Simulation summary

* TaIrGe [F4̄3m, cubic], +1.6% isotropic strain within the (110) plane: GGA-PBEsol calculated bandgap 0.8 eV [measured: unstrained TaIrGe (cubic half-Heusler (LiAlSi-type), F-43m): band gap 1.64 eV (ceramic, 300 K, UV-vis diffuse reflectance)]
* SrLaS₂F [P4/nmm, tetragonal]: r2SCAN+SOC direction-averaged hole mass m_h (harmonic mean) 1.467 m0
* Ti₃Au₂Ga [P4/mmm, tetragonal]: GGA-PBEsol electron-phonon resistivity at 300 K 24 μΩ-cm
* NbO (niobium monoxide) [P6̄m2, hexagonal]: OFR2 density of states N(E) averaged over approximately E_F ± 0.2 eV 0.509 states/eV per atom, average v_F 6.248 10⁵ m/s